DFT results

Pt<sub>4</sub>ZnAl<sub>3</sub>(100) slab (I4/mmm), 10.0 Å thin film; sX-LDA; computed E<sub>gap</sub> 0.0 eV
PtTe2 (P63mc), sheet, 4 layers; rVV10; computed E<sub>gap</sub> 0.0 eV; vs lab value: PtTe2 (1T monolayer, P-3m1): band gap = 0.51 eV (monolayer, film, scanning tunneling spectroscopy)
V<sub>2</sub>MoSe<sub>6</sub> (C2/m); DFT-r2SCAN; computed E<sub>gap</sub> 0.0 eV
InAl<sub>2</sub>As<sub>3</sub> (Cm); DD-r2SCANH; computed E<sub>gap</sub> 2.0 eV
Mn<sub>2</sub>FeNi (I-4m2); DFT-HSE06; computed E<sub>gap</sub> 0.0 eV
IrPtGe2 (P21/m), (001) surface, 12.4 Å film; DFT-r2SCAN; computed E<sub>gap</sub> 0.0 eV
Bi<sub>2</sub>SSe<sub>2</sub>(010) slab (Pnma), 8.1 Å thin film; HSE12; computed E<sub>gap</sub> 2.5 eV
Rh<sub>2</sub>InSn(100) slab (I4/mmm), 4.4 Å thin film; DFT-r2SCAN; computed E<sub>gap</sub> 0.0 eV
EuSnF<sub>7</sub>(100) slab (P2<sub>1</sub>), 11.8 Å thin film; DFT-PBEsol (remark: doubtful: the gap is so narrow that the bands may be crossed or inverted); computed E<sub>gap</sub> 0.0 eV
BaPtTe (Cmcm); DFT-HSE06; computed E<sub>gap</sub> 0.0 eV
LaPtGe<sub>2</sub> (Cmcm); DFT-r2SCAN; computed E<sub>gap</sub> 0.0 eV
TiTaCo2AlNi3 (Pmm2); DFT-PBEsol; computed E<sub>gap</sub> 0.0 eV
YAgSi(100) slab (Pnma), 14.1 Å thin film; v2-sregTM; computed E<sub>gap</sub> 0.0 eV
Ba<sub>2</sub>SrIn<sub>2</sub>As<sub>4</sub> (C2/m); DFT-HSE06; computed E<sub>gap</sub> 0.6 eV
Sc<sub>3</sub>Ag<sub>3</sub>Te<sub>4</sub>Se<sub>2</sub> (C2/m); DFT-HSE06; computed E<sub>gap</sub> 1.1 eV
Fr<sub>4</sub>Zn<sub>2</sub>Cd<sub>2</sub>SbAs<sub>3</sub> (Imm2); DFT-r2SCAN; computed E<sub>gap</sub> 0.0 eV